Computed values

Compound & Space group & System & lab value & Functional & Remark & Result \\
\hline
wurtzite AlSb & #186 & -4.5% biaxial strain in the (0001) plane & unstrained AlSb (F-43m): electronic permittivity 9.9, refractive index 3.1 (at 10000 nm, 300 K, transmission and reflectance) & GGA-PBEsol & doubtful & mean clamped-ion dielectric constant 11.63; zero-frequency electronic refractive index (directional average) 3.411 \\
ordered Hg$_{0.25}$Zn$_{0.75}$S & #156 & +1.5% biaxial strain in the (0001) plane, other dimensions held & - & Stillinger-Weber (force field) & - & energy difference ΔE with respect to the unstrained lattice 5.613 meV/atom; mean in-plane stress (negative in compression) 2.832 GPa \\
Ge$_{2}$In$_{2}$STe$_{4}$ & #8 & - & - & r2SCAN meta-GGA & - & volume per atom 30.0 Å³ per atom \\
Zn$_{2}$Pb$_{3}$S$_{3}$Se$_{2}$ & #8 & - & - & GGA-PBE & doubtful: it includes the strain energy of another functional's geometry & enthalpy of formation -0.55 eV/atom \\
eitelite MgNa$_{2}$C$_{2}$O$_{6}$ & - & - & a = 4.939, c = 16.382 Å (single crystal, synchrotron single-crystal XRD), density 2.734 g/cm³ (hexagonal, single crystal) & GGA-PBE & - & length of lattice vector a 4.993 Å; unit cell dimension c 16.61 Å; ρ$_{calc}$ 2.644 g cm⁻³; average nearest-neighbour interatomic distance 1.564 Å; d$_{min}$(Na–first shell) 2.350 Å; maximum distance from Na to its first-shell neighbors 2.350 Å \\
Ga2SeS & R3m & at 6 GPa & - & PBE+D3(BJ) & - & change in cell volume -11.46 % \\
TiZrSrBaO$_{6}$ & #25 & -1.6% uniaxial strain along [001] & - & rigid-ion Morse (force field) & doubtful & energy difference ΔE with respect to the unstrained lattice 2.906 meV/atom; longitudinal stress in uniaxial tension (+) or compression (−) -4.326 GPa \\
3R-MoSSe & - & +2% biaxial strain in the (0001) plane & MoSSe (P3m1): highest zone-centre phonon 442 cm⁻¹ (film, 1 layer, 10 K, Raman) & PBE+D3(BJ) & without LO-TO splitting & ω$_{max}$(Γ) 426 1/cm \\
Ta$_{2}$CuAgO$_{6}$ & #155 & - & - & GGA-PBE & doubtful & directional harmonic mean hole mass ⟨1/m$_{h}$*⟩⁻¹ 3.083 m_e \\
Sr$_{3}$SiSe & #156 & at 1 GPa & - & PBE+D3(BJ) & doubtful & directional harmonic mean hole mass ⟨1/m$_{h}$*⟩⁻¹ 0.437 m_e \\
CuZnO2 & P-4m2 & +3% biaxial strain in the (001) plane, other dimensions held & - & GGA-PBE & - & electronic DOS in a window of about ±0.2 eV centered on the Fermi energy 0.722 states/eV per atom \\
Ag2InGaS4 & I-4 & - & - & GLLB-SC & - & theoretical E$_{g}$ (direct) 1.693 eV \\